BaIr$_{8}$P$_{4}$ (110) surface (space group #87), 14.6 Å slab by HSEsol => work function Φ 5.3 eV
Sr$_{2}$In$_{3}$Bi$_{2}$ (110) surface (space group #12), 9.5 Å slab by DFT (PBEsol) => avg. NN distance r$_{NN}$ 3.095 angstrom, z$_{max}$ − z$_{min}$ of the slab's atomic positions 7.689 angstrom, closest atom–atom distance 2.933 angstrom
LiH$_{2}$OCl (space group #51), Br on the Cl site, site fraction 1/8 by r2SCAN meta-GGA => substitutional energy 0.4 eV
Ni$_{3}$Cu (space group #166) by WC => density of states within about 0.2 eV of the Fermi energy 1.369 states/eV per atom, average Fermi velocity 2.514 10⁵ m/s, spin polarisation near the Fermi level -72.57 %, maximum site-projected spin moment 0.616 μB
GaAl$_{4}$P$_{4}$As (space group #82), Te on the P site, site fraction 1/16 by r2SCAN meta-GGA => a-axis lattice constant 8.755 angstrom, c-axis lattice parameter 5.545 angstrom, ⟨d⟩ from the doped site to its 4 NNs 2.671 angstrom, atomic volume change ΔΩ/Ω$_{0}$ 1.492 %
Ca$_{3}$Mg$_{4}$La (space group #123), neutral Ca vacancy (site 1 of 2), 32-atom supercell by DFT (PBEsol) => density of states within about 0.4 eV of the Fermi energy 0.965 states/eV per atom
SnGe4Se2Te3 (space group R3m) by r2SCAN meta-GGA => volume per atom 27 Å³ per atom
Fe$_{5}$Pt$_{2}$PdNi$_{2}$ (space group #99), Mo on the Fe site (next to 4 Fe and 8 Ni), 20% Mo doping by PBEsol+DMFT => largest screened d-shell local moment in the paramagnetic phase 2.665 μB, highest instantaneous on-site magnetic moment of the d electrons 2.854 μB
AgRhF$_{4}$ (space group #14), neutral Ag-on-Rh antisite, 24-atom supercell by DD-PBE0 (remark: doubtful: the moment doesn't fit the electron count, so bands are partly filled on this k-mesh) => theoretical largest energy gap near the Fermi level 1.367 eV, theoretical HOMO-LUMO gap 0.000 eV, net spin magnetization integrated over the cell 1.499 μB, maximum site-projected spin moment 0.532 μB
Rb$_{2}$ReI$_{6}$ (111) surface (space group #225), 19.4 Å slab by SevenNet-l3i5+D3(BJ) (machine-learned potential) (remark: not the ground state) => surface energy γ 0.1 J m-2
Pt$_{2}$Au (110) surface (space group #139), 4.0 Å slab by r²SCAN+SOC (remark: doubtful: it includes the strain energy of another functional's geometry) => surface energy γ 1.8 J m-2
Ti$_{2}$Ta$_{2}$Ru$_{3}$Cu (space group #160), Ni on the Cu site, site fraction 1/4 by HSEsol => density of states within about 0.4 eV of the Fermi energy 0.359 states/eV per atom
PtV$_{2}$S$_{6}$, Ti on the vanadium site in a sheet, site fraction 1/6 by HSE06 hybrid DFT (remark: doubtful) => work function Φ 6.0 eV
Ti$_{4}$O$_{5}$ (space group #87), Sb on the Ti site, site fraction 1/16 by DFT (PBEsol) => substitutional energy 6.6 eV
MgCdHg$_{3}$Te$_{5}$ (010) surface (space group #44), 9.2 Å slab by AM05 => VBM depth below vacuum 5.1 eV
ScFeCo$_{2}$C (space group #123) by HSE06 hybrid DFT => density of states within about 0.4 eV of the Fermi energy 0.212 states/eV per atom, spin polarisation near the Fermi level -2.45 %, maximum site-projected spin moment 2.477 μB
BiSbGa2O6 (space group Cm) by DFT (PBEsol) => volume per atom 13 Å³ per atom
SrAu2SnS4 (space group I222) by PET-MAD-S 1.6 (machine-learned potential) => Debye characteristic temperature from elastic data 114.1 K
YAlO$_{3}$ (space group #62) by r2SCAN meta-GGA => bulk modulus B$_{0}$ 210 GPa; vs expt.: bulk modulus 192 GPa (GdFeO3-type perovskite, isothermal, from high-pressure compression)
YPtAu$_{2}$ (space group #119), neutral Pt-on-Y antisite, 36-atom supercell by r2SCAN meta-GGA => mean radial displacement of the defect's first coordination shell (positive outward) -0.051 angstrom, displacement d$_{max}$ of the most displaced host atom 0.099 angstrom
Zr$_{2}$S$_{3}$Se (space group #31), two-dimensional (2D) nanosheet, 1-layer slab by DFT-LDA => VBM depth below vacuum 6.3 eV; vs expt.: ZrS1.5Se0.5 (alloy, P-3m1): ionisation energy 6.74 eV ((001) face, photoemission threshold)
TiMo (space group Pmmn), (100) surface, 11.1 Å film by DFT (PBEsol) => density of states within about 0.2 eV of the Fermi energy 1.351 states/eV per atom
SrAu$_{2}$In (10-10) surface (space group #194), 8.3 Å slab by HSE06 hybrid DFT (remark: doubtful: it includes the strain energy of another functional's geometry) => surface energy γ 0.8 J m-2
Mg$_{2}$SiO$_{4}$ (space group #36), C on the O site (site 1 of 4), site fraction 1/24 by DFT (PBEsol) => substitutional energy 8.4 eV